* HfZr5N6 (P-6m2), +1.2% biaxial strain in the (11-20) plane: DFT-PBE a-axis lattice constant 3.209 angstrom, unit-cell edge length c 16.67 angstrom, crystal density 8.101 g/cm^3, ⟨dNN⟩ 2.296 angstrom, minimum distance from N to its nearest neighbors 2.281 angstrom, maximum first-shell bond length around nitrogen 2.338 angstrom
* MnCr2VO8 (manganese chromium vanadium oxide) (C2/m): PBE+U calculated Eg sampled on the k-grid (possibly larger than the full-zone gap, set to 0 when less than 0.1 eV) 0.33 eV
* intermetallic La11Ni4Hg9 (Cmmm): DFT-PBE a-axis lattice constant 14.95 angstrom, cell parameter along the b axis 22.45 angstrom, unit-cell edge length c 3.816 angstrom
* ZrGe3O8 (Pm): DFT-PBE volume per atom 15 Å3/atom
* CuI (copper iodide) (P3m1), ε_biax = -1% in the (0001) plane: GLLB-SC calculated band gap 3.0 eV; vs measured: unstrained CuI (F-43m): band gap 2.95 eV
* intermetallic LiPdGa2 (Fm-3m), ε_biax = +0.8% in the (001) plane: DFT-PBEsol crystal density 7.392 g/cm^3, ⟨dNN⟩ 2.642 angstrom, minimum distance from Pd to its nearest neighbors 2.642 angstrom, maximum first-shell bond length around palladium 2.642 angstrom, ε⊥ (normal to the (001) plane) -1.171 %
* NbPt3SSe7 (P3m1): rev-vdW-DF2 enthalpy of formation -0.5 eV atom⁻¹
* rock-salt YN (Fm-3m), uniaxial [110] strain of -4.5%: MACE-MPA-0 (machine-learned potential) volume per atom 14 Å3/atom; vs measured: unstrained YN (Fm-3m): volume 14.65 Å³/atom (diffraction)
* Mn2ZrSnO6 (manganese zirconium tin oxide) (R3): DFT-HSE06 magnetization M 0.0 μ_B/atom
* intermetallic TaPd3 (Pm-3m): DFT-PBEsol calculated band gap 0.0 eV
* Pt2Ru2GeSi3 (Pm): DFT-PBE volume per atom 15 Å3/atom
* W2Se3S, sheet, +2% biaxial strain in its plane: Stillinger-Weber (force field) energy difference ΔE with respect to the unstrained lattice 11.21 meV per atom, mean in-plane stress (σxx + σyy)/2 (negative in compression) 2.825 N/m
* Ga2AlAs3 (gallium aluminum arsenide) (P3m1): HSE03 calculated lowest direct band-gap energy E_dir 1.532 eV
* intermetallic AgIn (P4/mmm), ε_biax = +1% in the (100) plane: DFT-PBEsol (remark: doubtful) energy difference ΔE with respect to the unstrained lattice -0.106 meV per atom
* YPb2PS6 (Fm-3m): DFT-PBEsol enthalpy of formation -0.5 eV atom⁻¹
* NiAs-type MnSe (P63/mmc), -1% uniaxial strain along [1-100]: DFT-PBE magnetization M 0.0 μ_B/atom
* WMo3S8 (tungsten molybdenum sulfide) (Imm2): optB88-vdW harmonic average of the effective mass of holes over crystal directions 0.770 mₑ
* TaPBr (P-6m2): DFT (LDA) frequency of the lowest Γ-point optical mode (negative values denote imaginary frequencies) 31.47 1/cm
* PdNi3Ge2Si2 (Pm): DFT-PBEsol minimum distance from Si to its nearest neighbors 2.298 angstrom, maximum first-shell bond length around silicon 2.831 angstrom
* intermetallic SrHg (Pm-3m): DFT-r2SCAN DOS within ~0.2 eV of EF 0.644 states/eV per atom, mean Fermi velocity ⟨vF⟩ 6.650 10⁵ m/s
* WVS2Se2 (P-6m2): PBE+D3(BJ) volume per atom 18 Å3/atom
* rock-salt InP (Fm-3m): AM05 (remark: doubtful: it includes the strain energy of another functional's geometry) E − EZB 206.2 meV per atom
* ScTaMo2 (P2/m), +2% biaxial strain in the (001) plane: DFT (LDA) DOS within ~0.2 eV of EF 1.045 states/eV per atom, mean Fermi velocity ⟨vF⟩ 3.900 10⁵ m/s
* InSc5N6 (R32): DFT-PBEsol harmonic average of the effective mass of holes over crystal directions 0.540 mₑ